## Al2O3 (Pna21)
HSE06 results
calculated band gap: 7.00 eV
experiment: Al2O3 (R-3c): band gap = 9.6 eV (XPS valence edge plus core-level electron energy loss onset)

## tetradymite (Bi2Te2S) (R-3m)
rev-vdW-DF2 results
formation energy: -0.30 eV/atom